First-principles data

| formula | space group | case | theory | remark | calculated band-gap energy [eV] | expt. |
|---|---|---|---|---|---|---|
| MnZrO3 | R3c | biaxially strained by -1% in the (0001) plane | r²SCAN | - | 2.81 | - |
| rhombohedral InSe | - | - | r²SCAN+rVV10 | - | 0.80 | band gap 1.26 eV (300 K, Photoluminescence) |
| AsAlO3 | R3m | pressure: 6 GPa | GW (G0W0 from PBE) | - | 5.31 | - |
| Al6P5As | P3m1 | biaxially strained by +2% in the (0001) plane | HSE06@PBE | - | 2.11 | - |
| CuAl | P-6m2 | -1.5% axial strain in the [0001] direction | PBEsol | - | 0.00 | unstrained CuAl (C2/m): band gap 0 eV (metallic, no gap) |
| GeSi5 | P2/m | in the SnSi5 lattice | PW91 | - | 0.64 | - |
| AlB2P3 | Amm2 | - | HSEsol | - | 1.36 | - |
| Sc2In2Al3N7 | Cm | biaxially strained by -0.75% in the (001) plane | PW91 | - | 2.34 | - |
| KRbAu2O4 | Amm2 | -1% biaxial strain in the (001) plane | HSE06@PBE | - | 3.23 | - |
| ZnSnO2 | P4mm | - | vdW-DF-cx | - | 1.37 | - |
| ε-FeSi | P2_13 | +2.4% axial strain in the [001] direction | revPBE | doubtful: the gap is so narrow that the bands may be crossed or inverted | 0.10 | unstrained FeSi (cubic, P213): band gap 0.06 eV (approximate, below 100 K; gap closes at higher temperature) |
| GaTeCl | - | sheet | HSE06 | - | 3.26 | - |
| ordered MoS1.5Se0.5 | P3m1 | +1.2% axial strain in the [11-20] direction | PBE+D3(BJ) | - | 0.69 | MoS1.5Se0.5 (alloy, P63/mmc): optical gap 1.79 eV (1 layer, photoluminescence) |
| ordered Ge0.4Si0.6 | R-3m | ε_biax = +4.5% in the (11-20) plane, all other strains zero | PBE | - | 0.00 | - |
| ordered GaSb0.25P0.75 | P-43m | in the Al4SbP3 lattice | HSE06 | - | 1.10 | - |
| ScCu2InO4 | C2/m | biaxially strained by -2.25% in the (001) plane | B3LYP+D3(BJ)-ATM | - | 3.03 | - |
| CuGaO2 | P6_3/mmc | in the CuInO2 lattice | rev-vdW-DF2 | - | 0.00 | unstrained CuGaO2 (delafossite): optical gap 3.6 eV (direct absorption edge) |
| GeO2 | I4_1/amd | - | GW (G0W0 from PBEsol) | - | 4.58 | GeO2 (amorphous): optical gap 5.63 eV |
| Na4H3F | P4/mmm | - | PBEsol0 | - | 5.69 | - |
| InAl2GaPAs3 | Pm | - | HSE06@PBE | - | 1.82 | - |
| PtPdTe4 | P2_1/c | +1.2% axial strain in the [001] direction | mBJ | - | 0.00 | - |
| BaSrTi2O6 | P4mm | - | r²SCAN | - | 2.24 | Ba0.5Sr0.5TiO3 (alloy, Pm-3m): optical gap 3.05 eV (film, spin-coated at 5500 rpm on Si(100), annealed 850 C, reflectance Tauc plot) |
| AgBr | Fm-3m | on the lattice of AgCl | HSE06 | - | 2.05 | unstrained AgBr (phase not stated): band gap 2.7 eV (single crystal, 4.2 K, indirect) |
| Na2Mg2GeSe | Pmm2 | - | PW91 | - | 0.00 | - |